Computed values

r²SCAN gives Ti5GeSi2 (Cmcm) a ρ(300 K) for 8 nm × 8 nm wire from r2SCAN of 42.9 micro-ohm cm. r2SCAN, with independent particles gives SnTaS2 (P63/mmc) an optical constant k of the film at 248 nm of 1.59 and a refractive index n of the film at 248 nm of 2.72. r²SCAN gives FeIr (P-6m2) a mean atomic volume of 13.2 Å³ per atom. G0W0 for the filled bands (from r2SCAN, with r2SCAN's spin-orbit coupling) predicts that CuNbN2 (R-3m) has a computed G₀W₀ quasiparticle band gap of 0.42 eV, a G₀W₀ quasiparticle bandwidth of the highest group of valence bands of 7.59 eV and a computed G0W0 band gap minus upper valence band width of -7.17 eV. Experimentally, CuNbN2 (R-3m) has an optical gap of 1.3 eV (optical absorption onset). a calculation of effective masses (r2SCAN on HSE06's structure, without spin-orbit coupling) gives SbSe2 (C2/m) an energy separation to the next band at the valence band maximum of 0.21 eV. r²SCAN gives FePt8 (I4/mmm) a shear modulus of 87 GPa and a Young's modulus of elasticity of 236 GPa. r²SCAN gives Nb3Rh7 (C2/m) a bulk modulus K of 261 GPa. DD-r2SCANH with spin-orbit coupling gives Bi2Ge3O9 (P63/m) a computed VBM–CBM gap of 5.49 eV. r²SCAN predicts that CaIrSn (Pnma) has a bulk modulus K of 98 GPa. r2SCAN+rVV10 predicts that monoclinic rubidium molybdate has a formation enthalpy of -2.30 eV/atom. When it is measured, the formation enthalpy is -1493.7 kJ/mol. Boltzmann equation in r2SCAN+rVV10, with Se's mass set to 32.1 predicts that BiGa2Se4 (P4/nnc) (temperature: 300, mass of: Se, mass: 32.1) has a relative coherence contribution to the lattice thermal conductivity at 300 K (BTE, r2SCAN, one element's mass changed) of 4.40 %, a r2SCAN BTE 4ph share of heat-carrying phonon scattering at T = 300 K with mass substitution on one element of 5.8 %, a Λ50 at 300 K (phonon BTE, r2SCAN, mass of one element changed) of 57.5 nm, a κph,a (300 K, r2SCAN BTE, modified mass for one atomic species) of 2.70 W/m·K, a r2SCAN lattice thermal conductivity κ_lat in the b direction at 300 K from the Boltzmann transport equation with one element's mass altered of 2.70 W/m·K and a c-axis lattice thermal conductivity at 300 K from the Boltzmann transport equation in r2SCAN with the atomic mass of one element altered of 5.75 W/m·K. r²SCAN gives AlTi7N8 (Fm-3m) a formation enthalpy of -1.83 eV/atom.